DFT results

GGA-PBEsol run on Ga5P2As2Sb (Imm2) finished: calculated min. direct gap = 0.430 eV
GGA-PBE run on Lu3ScCo2 (Fd-3m) finished: highest spin moment of any atom = 0.000 μ_B
r2SCAN meta-GGA run on TlI, sheet, +4.5% biaxial strain in its plane finished: strain energy per atom = 18.68 meV atom⁻¹, average in-plane stress (tensile positive) = 0.951 N/m
GGA-PBEsol run on trigonal CdZnS2 (#156), +1% biaxial strain in the (0001) plane finished: static ε_r = 10
GGA-PBE run on cubic Ti (titanium) (#225), -1.5% biaxial strain in the (110) plane finished: cell volume per atom = 17 Å³ per atom [measured: unstrained Ti (P63/mmc): volume = 17.64 Å³/atom (diffraction)]
PBE0@PBE run on zinc-blende ZnS (F-43m) finished: calculated electronic band gap = 4.1 eV [measured: band gap = 3.6 eV (β, 0 K)]
GGA-PBEsol run on trigonal MgZnO2 (#156), -3.6% biaxial strain in the (0001) plane, other dimensions held finished: harmonic average of the effective mass of holes over crystal directions = 0.839 m_e, strain energy per atom = 33.26 meV atom⁻¹, mean in-plane stress (negative in compression) = -12.97 GPa
PET-OMat-S (machine-learned potential) run on orthorhombic PtNiSi2 (#31), -2.4% biaxial strain in the (001) plane finished: cell volume per atom = 14 Å³ per atom
GGA-PBE run on SnSi3C2Ge2 (Cm) finished: lattice constant a = 16.31 Å, unit-cell parameter b = 3.057 Å, unit cell dimension c = 5.304 Å, mass density = 4.705 g/cm³, average distance from each atom to its closest neighbor = 2.089 Å, β angle of the conventional unit cell = 96.59 °
WC run on rhombohedral YScO3 (yttrium scandate) (#167) finished: harmonic average of the effective mass of holes over crystal directions = 0.761 m_e
r2SCAN+D3(BJ) run on rhombohedral MoSTe (#160) (remark: without LO-TO splitting) finished: top zone-centre optical mode = 417 1/cm
GGA-PBEsol run on orthorhombic La2Au3Sb (#25), +1% biaxial strain in the (001) plane finished: density of states N(E) averaged over approximately E_F ± 0.2 eV = 0.543 states/eV per atom
PET-OMAD-S (machine-learned potential) run on tetragonal CaAl2 (#139) finished: lowest Γ-point phonon frequency excluding acoustic modes (imaginary reported as negative) = 169.2 1/cm
GGA-PBE run on tetragonal Ga2AlAs3 (#119) finished: mass density = 4.573 g/cm³, average distance from each atom to its closest neighbor = 2.484 Å, lattice constant a = 4.072 Å, unit cell dimension c = 17.14 Å, mean distance d_avg of the 4 nearest atoms from the As site = 2.487 Å
SevenNet-l3i5 (machine-learned potential) run on TiInP2 (P4/mmm) (remark: without LO-TO splitting) finished: top zone-centre optical mode = 260 1/cm
GGA-PBE run on monoclinic TiSi3O8 (#5), on the lattice of Si3GeO8 finished: calculated min. direct gap = 4.449 eV
MACE-MPA-0 (machine-learned potential) run on rhombohedral Li4Rh2CdPb (#160) finished: cell volume per atom = 16 Å³ per atom
PET-OMat-S (machine-learned potential) run on orthorhombic MgZnHgTe3 (#44) finished: heat of formation = -0.5 eV/atom
LAK run on tetragonal La2AgInSb4 (#115) finished: density of states N(E) averaged over approximately E_F ± 0.2 eV = 0.321 states/eV per atom
GGA-PBE run on hexagonal ScN (scandium nitride) (#186), on the lattice of InN (remark: without LO-TO splitting) finished: top zone-centre optical mode = 497 1/cm [measured: ScN (Fm-3m): highest zone-centre phonon = 340.7 cm⁻¹ (film, spectroscopic ellipsometry)]
r2SCAN meta-GGA run on TiMo2SiC4 (P3m1), P3m1 order with 10% unlike pairs finished: cell volume per atom = 12 Å³ per atom
r2SCAN meta-GGA run on rhombohedral Li2TaNbO6 (#148) (remark: doubtful) finished: harmonic average of the effective mass of holes over crystal directions = 1.832 m_e
GGA-PBEsol run on trigonal NbCrCN (#156), +2% biaxial strain in the (11-20) plane finished: cell volume per atom = 10 Å³ per atom
HSE06@PBE run on tetragonal Mg3ZnS2Se2 (#139), +2.25% uniaxial strain along [100], other dimensions held finished: calculated electronic band gap = 1.0 eV